Relaxed structures from a DFT study of Se on O's site in WO3 (P21/c)

They can include metastable forms and reference structures, such as a clean host or a free molecule. Learned potentials proposed many of the starting structures, and made any amorphous part.

A periodic cell (O47SeW16, charge +6), relaxed in r2SCAN with forces of up to 0.17 eV/Å left:
64
Lattice="0 -10.3897 0 10.5708 0 0.0118 5.0934 -5.1948 7.7434" pbc="T T T"
O 9.408 -6.849 0.018
O 6.557 -3.329 0.048
O 9.216 -1.685 0.043
O 4.028 -1.56 0.045
O 3.775 -6.982 0.067
W 1.146 -9.056 1.509
O 2.372 -10.414 1.638
O 10.285 -10.129 1.616
W 6.552 -9.282 1.65
O 7.644 -5.331 1.575
O 5.067 -4.998 1.645
W 1.258 -4.073 1.647
O 7.726 -10.661 1.747
O 10.297 -5.025 1.734
O 5.038 -10.294 1.782
O 2.375 -5.536 1.772
O 7.996 -7.978 2.048
W 6.573 -3.726 1.968
O 5.32 -7.714 2.08
W 8.968 -6.458 2.145
O 2.724 -2.759 2.082
O 10.733 -2.413 2.107
W 3.741 -11.669 2.187
W 9.329 -11.704 2.247
W 4.099 -6.403 2.159
O 10.729 -7.569 2.309
O 8.077 -2.799 2.297
O 5.381 -2.433 2.287
O 2.437 -8.127 2.826
O 6.595 -9.37 3.818
O 6.514 -4.399 3.814
O 11.831 -4.16 3.831
O 3.707 -11.374 3.907
Se 11.921 -7.238 3.926
O 4.004 -6.159 3.899
O 8.978 -6.16 3.87
O 9.33 -11.379 3.953
O 10.957 -8.585 4.593
O 4.873 -13.307 5.403
O 7.525 -12.828 5.445
O 12.957 -7.674 5.449
W 6.552 -9.037 5.525
W 6.369 -3.938 5.539
O 10.2 -13.257 5.627
O 5.083 -7.98 5.595
O 7.866 -7.699 5.587
W 11.764 -3.834 5.555
O 12.868 -12.804 5.67
O 10.691 -5.66 5.821
O 5.397 -10.669 5.914
W 3.974 -11.748 6.033
O 8.016 -10.292 6.039
O 13.297 -5.081 5.999
W 8.948 -11.831 6.095
O 13.345 -10.201 6.125
W 14.432 -6.475 6.102
W 9.006 -6.276 6.106
W 11.819 -9.315 6.18
O 5.446 -5.428 6.155
O 8.009 -4.825 6.232
O 10.653 -10.626 6.264
O 6.333 -13.736 7.597
O 11.64 -14.205 7.66
O 6.447 -8.94 7.676

A periodic cell (O47SeW16, charge +4), relaxed in r2SCAN with forces of up to 0.28 eV/Å left:
64
Lattice="0 -10.3897 0 10.5708 0 0.0118 5.0934 -5.1948 7.7434" pbc="T T T"
O 3.909 -6.859 0.034
O 4.094 -1.653 0.041
O 9.244 -1.604 0.046
O 9.438 -6.924 0.05
O 6.611 -3.348 0.066
O 2.446 -10.482 1.541
W 1.293 -9.085 1.506
W 6.623 -9.211 1.636
O 7.717 -5.315 1.562
W 1.331 -4.021 1.63
O 7.802 -10.584 1.724
O 5.084 -10.229 1.697
O 2.559 -5.346 1.716
O 10.441 -5.155 1.701
O 5.083 -5.007 1.675
O 10.416 -10.163 1.756
W 6.411 -3.862 1.927
O 8.082 -7.943 2.109
O 5.466 -7.619 2.089
O 2.776 -2.709 2.123
O 10.775 -2.447 2.063
W 3.854 -11.653 2.196
W 3.957 -6.646 2.213
W 9.031 -6.383 2.158
W 9.256 -1.465 2.183
O 2.72 -8.005 2.254
O 8.088 -2.832 2.27
O 5.444 -2.386 2.319
O 10.758 -7.764 2.665
O 6.532 -9.361 3.791
O 6.564 -4.392 3.8
O 11.812 -4.164 3.798
O 9.317 -11.427 3.9
O 3.773 -11.285 3.894
O 3.994 -6.222 3.908
O 9.003 -6.073 3.881
Se 10.182 -8.943 3.953
O 4.946 -13.252 5.408
O 7.633 -12.868 5.449
W 6.479 -9.008 5.505
O 10.274 -7.959 5.452
O 12.93 -7.692 5.514
W 6.522 -3.861 5.524
W 11.767 -3.818 5.513
O 10.238 -13.186 5.595
O 12.925 -12.8 5.591
O 4.95 -8.016 5.588
O 7.667 -7.625 5.574
O 5.335 -10.624 5.979
O 7.926 -10.304 5.954
O 10.61 -5.383 5.985
O 13.238 -5.081 5.967
W 14.543 -11.781 6.078
W 9.154 -11.64 6.087
W 11.952 -9.055 6.096
W 9.111 -6.375 6.105
W 14.465 -6.41 6.075
O 5.38 -5.378 6.113
O 10.61 -10.511 6.173
O 13.248 -10.267 6.162
O 7.925 -4.994 6.201
O 6.318 -13.751 7.601
O 11.75 -14.062 7.665
O 6.456 -8.882 7.658
